We ran vdW-DF3-opt1 on InCuSr₂O₃S (space group P4/nmm, tetragonal) (under biaxial strain of +1.6% in the (001) plane) and found that its atomic volume is 16.2 Å³ per atom. When Ga₂RuCa (space group P4/mmm, tetragonal) is calculated with WC, the atomic volume is 17.5 Å³ per atom. We ran PET-MAD-S 1.6 (machine-learned potential) on MgLa (space group Imma, orthorhombic) and found that its atomic volume is 30.9 Å³ per atom. In experiments on MgLa (Pm-3m), the volume is 31.17 Å³/atom (diffraction). We ran rSCAN on AlIr (space group P3m1, trigonal) and found that its atomic volume is 14.3 Å³ per atom. We ran DFT-PBEsol on rocksalt SnTe and found that its atomic volume is 31.0 Å³ per atom. In the lab, it shows a volume of 31.45 Å³/atom (diffraction). When Mg₄K₂Cs₂SbAs₃ (space group I4mm, tetragonal) (under biaxial strain of -1.5% in the (001) plane) is calculated with DFT (r2SCAN), the atomic volume is 30.5 Å³ per atom. When GaIn₅N₆ (space group P31m, trigonal) is calculated with GFN1-xTB (tight binding), the atomic volume is 16.5 Å³ per atom. We ran DFT-PBEsol on Cr₂La₂O₃S₂ (space group I4/mmm, tetragonal) (remark: not the ground state; doubtful: the cells may be in different spin or electronic states, so their differences needn't come from the stated change) and found that its atomic volume is 14.8 Å³ per atom. We ran PET-OMat-S (machine-learned potential) on Mg₄CdS₄Se (space group I4̄m2, tetragonal) (under biaxial strain of -1.5% in the (110) plane) and found that its atomic volume is 24.2 Å³ per atom. We ran hybrid DFT (HSE06) on AlGa₃P₃Sb (space group Cm, monoclinic) and found that its atomic volume is 22.3 Å³ per atom. We ran rev-vdW-DF2 on SiP (space group R3̄m, rhombohedral) and found that its atomic volume is 20.4 Å³ per atom. Experiment gives SiP (Cmc21) a volume of 20.64 Å³/atom (293 K, diffraction). When CsLiCdS2 (space group I-4m2) is calculated with DFT (r2SCAN), the atomic volume is 26.0 Å³ per atom. When SnZn₂Cd₃ (space group P4/mmm, tetragonal) is calculated with DFT (r2SCAN), the atomic volume is 20.4 Å³ per atom. When Al₂Pt₂LaSc (space group P3̄m1, trigonal) (12 GPa) is calculated with r2SCAN+SOC, the atomic volume is 18.3 Å³ per atom. We ran DFT (r2SCAN) on HgPb₂S₂Se (space group P1, triclinic) and found that its atomic volume is 27.5 Å³ per atom. We ran rVV10 on Ge₂SSe₂Te (space group P3m1, trigonal) and found that its atomic volume is 24.3 Å³ per atom. When Cu2CrS4 (space group I-42m) (at 2 GPa) is calculated with rVV10, the atomic volume is 18.9 Å³ per atom. When vacancy-ordered double perovskite WRb₂Cl₆ is calculated with DFT-PBEsol, the atomic volume is 26.5 Å³ per atom. Measurements on WRb2Cl6 (Fm-3m) find a volume of 27.42 Å³/atom (293 K, diffraction). We ran DFT (r2SCAN) on cinnabar CdTe (space group P3₁21, trigonal) and found that its atomic volume is 31.5 Å³ per atom. Experiment gives CdTe (F-43m) a volume of 34.01 Å³/atom (diffraction). We ran OFR2 on RuSi (space group Pnma, orthorhombic) and found that its atomic volume is 13.4 Å³ per atom. When BaN₂ (space group C2/c, monoclinic) is calculated with DFT (r2SCAN), the atomic volume is 18.5 Å³ per atom. Experimentally, it has a volume of 18.39 Å³/atom (295 K, diffraction). When PbBrI (space group R3̄m, rhombohedral) is calculated with SevenNet-0+D3(BJ) (machine-learned potential), the atomic volume is 38.4 Å³ per atom. We ran DFT-PBEsol on AlNi (space group Pmmn, orthorhombic) and found that its atomic volume is 12.2 Å³ per atom. When AlNi (Pm-3m) is measured, the volume is 11.96 Å³/atom (diffraction). When RbK4AuP2 (space group R-3m) is calculated with DFT (r2SCAN), the atomic volume is 30.6 Å³ per atom. When BaSr2CaSe4 (space group Cmmm) (-0.75% biaxial strain in the (010) plane) is calculated with PET-OMAD-S (machine-learned potential), the atomic volume is 29.5 Å³ per atom. When Cr₂Ti (space group Fd3̄m, cubic) (+0.5% axial strain in the [111] direction) is calculated with hybrid DFT (HSE06), the atomic volume is 13.0 Å³ per atom. As measured, unstrained Cr2Ti (P63/mmc) has a volume of 14.05 Å³/atom (diffraction). We ran PBEsol+D3 on CaGe (space group Cmcm, orthorhombic) (under biaxial strain of +3% in the (001) plane) and found that its atomic volume is 24.7 Å³ per atom. We ran SevenNet-0 (machine-learned potential) on CeAg2Cd (space group Fm-3m) and found that its atomic volume is 22.8 Å³ per atom. When SrBaF₂Br₂ (space group P4mm, tetragonal) is calculated with MS1, the atomic volume is 24.3 Å³ per atom. We ran vdW-DF2 on Hg6ZnS2Se5 (space group R3m) and found that its atomic volume is 31.6 Å³ per atom. We ran DFT-PBEsol on Nb3W5 (space group Im-3m) and found that its atomic volume is 16.3 Å³ per atom. We ran DFT (r2SCAN) on LaAl2C2 (space group P-3m1) and found that its atomic volume is 14.0 Å³ per atom.